[LAK] ordered PbS0.5Se0.5 (space group No. 166), (11-20)-oriented surface, 6.4 Å slab: work function = 4.32 eV
[DFT (LDA)] InAl3AsBi3 (space group No. 8), (0 1 0)-oriented surface, 8.9 Å slab (remark: doubtful: it includes the strain energy of another functional's geometry): surface energy = 0.50 J/m2
[PBE0] cesium hexachlorotitanate (space group No. 225): computed widest gap near the Fermi level = 4.431 eV, computed gap between filled and empty levels = 4.431 eV; vs observed: Cs2TiCl6 (Fm-3m): optical gap 2.54 eV (film, optical absorption onset)
[PET-OMAD-S+D3(BJ) (machine-learned potential)] TeSe5 (space group No. 1) (remark: doubtful): energy of mixing from Te and Se in the P3121 structure = 0.813 meV/atom
[DFT-PBEsol] Ni2PAs (space group P3m1), neutral P vacancy, 36-atom cell: mean outward shift of the defect site's first shell of neighbours = 0.274 Å, largest shift of a host atom = 0.404 Å
[LDA (VWN)] rock-salt YBi (space group Fm-3m), (001) surface, 19.0 Å film (remark: doubtful: it includes the strain energy of another functional's geometry): surface energy = 0.66 J/m2
[PET-OMat-S+D3(BJ) (machine-learned potential)] BaAg2S2 (space group No. 164): formation energy = -0.94 eV/atom
[DFT-PBE] PtHg2GaPb2 (space group No. 166), Al atom occupying a Ga lattice site (AlGa), substitution level 1/4: lattice constant a = 4.731 Å, lattice constant c = 24.21 Å, mean distance from the doped site to its 8 nearest neighbours = 2.909 Å, change in volume per atom = -0.685 %
[DFT-PBEsol] phenacite-type germanium(IV) nitride, In atom occupying a Ge lattice site (InGe), substitution level 1/12 (remark: doubtful: the moment doesn't fit the electron count, so bands are partly filled on this k-mesh): net spin moment of the cell = 0.852 μB, largest spin moment on one atom = 0.084 μB
[DFT-r2SCAN] wurtzite gallium(III) arsenide (space group No. 186), (10-10)-oriented surface, 17.5 Å slab: electron affinity = 3.90 eV; vs observed: GaAs (cubic, F-43m): electron affinity 4.07 eV
[DFT-PBE] α-PbO2-type silicon dioxide, neutral vacant Si site (VSi), Si-rich environment, 24 atoms per supercell: formation energy = 12.95 eV
[DFT-PBEsol] GeSnO4 (space group Cmmm), (010) surface, 9.8 Å film: surface energy = 1.19 J/m2
[EAM (force field)] CoPt2Ni3 (space group No. 12), (1 0 0)-oriented surface, 19.2 Å slab: surface energy = 2.49 J/m2
[PBE+D3(BJ)] alpha-titanium tribromide, neutral Ti-on-Br antisite defect (TiBr), supercell size: 32 atoms (remark: doubtful: the average over energy may be far from the value at the Fermi level itself, and can even change the other way): density of states within about 0.4 eV of the Fermi level = 0.606 states/eV per atom
[DFT (LDA)] nickel disilicide (space group No. 71), +2% biaxial strain in the (110) plane: density of states within about 0.4 eV of the Fermi level = 0.299 states/eV per atom
[DFT-PBEsol] zinc-blende cadmium telluride (space group No. 216), (1 1 0)-oriented surface, 11.5 Å slab: mean distance to the nearest neighbour = 2.774 Å, distance between the film's outermost nuclei = 9.592 Å, shortest distance between two atoms = 2.754 Å
[DFT (LDA)] ordered ZnSe0.5Te0.5 (space group No. 156), (11-20)-oriented surface, 8.4 Å slab (remark: doubtful: it includes the strain energy of another functional's geometry): surface energy = 0.43 J/m2
[DFT-PBE] ordered Hf0.5Ti0.5O2 (space group No. 13), (0 0 1)-oriented surface, 10.2 Å slab: computed band gap = 2.25 eV; vs observed: Hf0.5Ti0.5O2 (orthorhombic, Pbcn): optical gap 3.42 eV (film, annealed, indirect allowed transition, XPS Hf:Ti 0.38:0.62, optical absorption)
[DFT-PBEsol] Ge2Sb2Se2Te3 (space group No. 8): mean distance from Ge to its 6 nearest neighbours = 2.917 Å
[PET-MAD-S 1.6 (machine-learned potential)] CaZn2Cu3 (space group No. 65): transverse speed of sound in a polycrystal = 2.444 km/s, elastic Debye temperature = 325.5 K
[PET-MAD-S 1.6 (machine-learned potential)] Zn4Sn2SiGeN8 (space group P1): formation energy = -0.40 eV/atom
[DFT-PBEsol] HfVO4 (space group No. 4), (1 0 0)-oriented surface, 4.8 Å slab: mean distance to the nearest neighbour = 1.889 Å, distance between the film's outermost nuclei = 4.181 Å, shortest distance between two atoms = 1.724 Å
[HSE06@PBE] InGa3O6 (space group Cm): computed widest gap near the Fermi level = 2.880 eV, computed gap between filled and empty levels = 2.880 eV; vs observed: (In0.25Ga0.75)2O3 (alloy): band gap 4.55 eV (film)
[MACE-MPA-0 (machine-learned potential)] MgCdO2 (space group P-4m2): volume = 14.5 Å³/atom